First-principles data

r²SCAN+rVV10 predicts that InN$_{2}$Sc (No. 164) (constrained to the GaScN$_{2}$ lattice) has an electron effective mass of 0.26 m_0.
HISS predicts that La6Mn2InGaS14 (P3) (spins ferromagnetic) has a largest local magnetic moment (spin contribution) of 4.561 μB.
r²SCAN+rVV10 predicts that S$_{2}$SeSn$_{2}$Te (No. 26) (remark: doubtful: it includes the strain energy of another functional's geometry) has a formation energy from the elements of -0.4 eV per atom.
HSE06 gives PrRuSi (No. 129) a near-Fermi-level density of states (DOS, window half-width ≈ 0.2 eV) of 0.534 states/eV per atom, a spin polarization ratio near the Fermi energy of -26.30 % and a largest local magnetic moment (spin contribution) of 2.095 μB. In experiments on it, the ordered moment is 2.67 μB (for Pr, by neutron diffraction).
LDA predicts that USb2 (Pa-3) (remark: doubtful: it includes the strain energy of another functional's geometry) has a formation energy from the elements of 0.5 eV per atom. In experiments on USb2 (P4/nmm), the formation enthalpy is -176 kJ/mol (298 K).
PBEsol predicts that Nb$_{7}$Ni (No. 229) (remark: without LO-TO splitting) has an ω$_{max}$(Γ) of 251 1/cm.
PBEsol+DMFT gives Hf3Sc3Ru4Ir2 (P4/mmm) a largest screened d-shell local moment in the paramagnetic phase of 0.000 μB, a max. d-shell μ$_{inst}$ of 1.433 μB and a quasiparticle mass renormalisation of 1.034.
MVS predicts that Ir$_{4}$ScTi$_{2}$V$_{2}$Y (No. 21) (-1.5% (001) biaxial strain) has a near-Fermi-level density of states (DOS, window half-width ≈ 0.2 eV) of 0.656 states/eV per atom.
r²SCAN predicts that AuCuPd$_{6}$ (No. 10) has a ⟨d$_{NN}$⟩ (Pd site, 12-fold coordination) of 2.766 angstrom.
HSE06 gives Cd$_{5}$Hg$_{3}$S$_{8}$ (No. 156) a theoretical energy band gap of 1.2 eV.
MACE-MPA-0 (machine-learned potential) gives Bi$_{2}$GeO$_{5}$ (No. 36) (-2.4% uniaxial deformation along [010]) an energy difference ΔE with respect to the unstrained lattice of 2.635 meV atom⁻¹ and a uniaxial stress σ (positive in tension) of -2.293 GPa.
MACE-MPA-0 (machine-learned potential) gives MoPd2Cu (I4/mmm) a formation energy from the elements of 0.0 eV per atom.
GAM gives Li2UO4 (Cmmm) (remark: without LO-TO splitting) an ω$_{max}$(Γ) of 735 1/cm.
r²SCAN gives Nb2Mo5W5 (P2/c) (-0.5% biaxial strain in the (001) plane) an a-axis lattice constant of 6.321 angstrom, a b-axis lattice constant of 6.334 angstrom, a unit cell dimension c of 10.10 angstrom, a crystallographic density D$_{x}$ of 13.72 g/cc, a mean nearest-neighbour (NN) spacing of 2.727 angstrom and a shortest Mo–X distance (X in the first shell) of 2.700 angstrom.
rev-vdW-DF2+SOC predicts that TiMn2S6 (C2/m) has a near-Fermi-level density of states (DOS, window half-width ≈ 0.2 eV) of 0.327 states/eV per atom, a largest local magnetic moment (spin contribution) of 2.637 μB and a largest orbital moment magnitude on any atom of 0.004 μB.
HSE06 gives GePdTi (No. 189) (+1% uniaxial deformation along [1-100]) a volume per atom of 15 Å3/atom. In experiments on unstrained GePdTi (P-62m), the volume is 15.52 Å³/atom (293 K, diffraction).
HSE06+D3 predicts that CClAs (I4mm) has a crystallographic density D$_{x}$ of 1.831 g/cc, a mean nearest-neighbour (NN) spacing of 1.631 angstrom, an a-axis lattice constant of 5.544 angstrom, a unit cell dimension c of 7.224 angstrom and a mean first-shell distance ⟨R⟩ for the As site of 1.655 angstrom.
HSE06 predicts that Ca$_{2}$FeO$_{6}$Pb (No. 87) (constrained to the Sr$_{2}$FePbO$_{6}$ lattice) has a net magnetic moment μ of 0.4 μ_B/atom.
HSE06 gives MgS$_{4}$Ta$_{2}$ (No. 44) (at 12 GPa) a volume per atom of 16 Å3/atom.
rev-vdW-DF2 predicts that Ca$_{2}$I$_{6}$Mn (No. 148) has a net magnetic moment μ of 0.6 μ_B/atom.
HSE06 predicts that MgSSeZn (No. 10) has a volume per atom of 18 Å3/atom.
HSE06 predicts that Al$_{2}$As$_{3}$In$_{3}$Sb$_{2}$ (No. 44) has a theoretical direct gap E$_{g}$,dir of 0.658 eV.
G0W0+BSE predicts that AlLa$_{4}$O$_{12}$Y$_{3}$ (No. 2) (+2.4% (100) biaxial strain) (remark: doubtful) has an E$_{B}$ of the lowest-lying direct exciton of 0.676 eV, an excitation energy of the lowest-lying bright excitonic state of 6.079 eV and a n at 589 nm including e–h interaction of 2.040.
r²SCAN+rVV10 gives HfPd$_{8}$ (No. 139) a volume per atom of 15 Å3/atom.